DFT results

| Formula | Space group | Case | experiment | Functional | Remark | Calculated bandgap [eV] |
|---|---|---|---|---|---|---|
| schafarzikite (FeSb2O4) | - | - | - | HSE06+D3 | D3 may have made this false | 1.78 |
| Te2 W1 | #31 | - | Te2 W1 (1T' monolayer, Pmn21): band gap 0.06 eV (monolayer, film, doped, ARPES) | MS2 | - | 0.00 |
| Fe2 O4 Si1 | #62 | - | - | HSEsol | - | 2.88 |
| Na2Be4(B2O5)(BO3)2 | P1 | on the r2SCAN structure | - | PBE0 | - | 7.61 |
| Cs2 Hg1 Se8 Sn3 | #19 | - | band gap 1.96 eV (orthorhombic) | r2SCAN0 | - | 3.02 |
| Gd4GaSbS9 | Aea2 | on the r2SCAN structure | band gap 2.41 eV (orthorhombic) | r2SCANh | - | 3.13 |
| C40 CrSi2 | P6222 | - | band gap 0.35 eV (C40, thermal gap, resistivity and Hall effect) | vdW-DF3-opt2 | - | 0.35 |
| beta-K2SO4-type Ba2SiO4 | - | - | - | PBEsol | - | 4.89 |